ZnCdSn2Sb4 in I-4 / MACE-MPA-0 (machine-learned potential) / volume 34.1 Å³ per atom
MgCoB in P4/nmm / MACE-MPA-0 (machine-learned potential) / volume 11.5 Å³ per atom
CdAl4Sb4S in R3m / r²SCAN / volume 28.7 Å³ per atom
rhombohedral scandia in R-3c / PET-OMat-S (machine-learned potential) / volume 12.0 Å³ per atom [measured: Sc2O3 (Ia-3): volume 11.96 Å³/atom (diffraction)]
Cd2Hg4Zn6Te9Se3 in Fmm2 / GGA-PBEsol / volume 29.6 Å³ per atom
tetragonal Ca2Pd2Bi in P4/mbm / r²SCAN / volume 23.0 Å³ per atom
tetragonal MgLaSn in P4/nmm / r²SCAN+SOC / volume 28.5 Å³ per atom
LaPd4Sn6 in I-42m / r²SCAN / volume 22.7 Å³ per atom
trigonal KLiHgF6 in P312 / r²SCAN / volume 16.1 Å³ per atom
monoclinic SnPb2CdTe4 in P2/m / GGA-PBEsol / volume 30.9 Å³ per atom
orthorhombic PdPt5NiSn in Pmmm / SOGGA / volume 14.8 Å³ per atom
tetragonal TaIr2RuSi2 in I4mm / HSE06 / volume 13.6 Å³ per atom
1T-vanadium diselenide / r²SCAN+D3(BJ) / volume 20.3 Å³ per atom
rhombohedral TiAlN2 in R-3m / GGA-PBEsol / volume 8.9 Å³ per atom
orthorhombic HfTa2WSi2 in Fmm2 / PET-OMAD-S (machine-learned potential) / volume 15.9 Å³ per atom
Pb3SSe2 in C2/m / r²SCAN / volume 28.5 Å³ per atom
orthorhombic ordered K0.2Na0.8I in Immm / r²SCAN+D3(BJ)-ATM / volume 35.0 Å³ per atom
orthorhombic ScNiAl2 in Cmcm / SevenNet-0 (machine-learned potential) / volume 15.9 Å³ per atom
orthorhombic Pt4Pd3Al in Fmmm / EAM (force field) / volume 14.8 Å³ per atom
tetragonal Au8Al in I4/mmm / GGA-PBEsol / volume 16.8 Å³ per atom
rhombohedral cesium hexafluoroosmate(V) in R-3m / SevenNet-0 (machine-learned potential) / volume 19.5 Å³ per atom
orthorhombic BST50 in Imm2 / GGA-PBEsol / volume 12.3 Å³ per atom
orthorhombic TiMoAg3Al3 in Pmmm / GGA-PBEsol / volume 15.9 Å³ per atom
monoclinic InGa3TeSe3 in Cm / r²SCAN+D4 / volume 27.7 Å³ per atom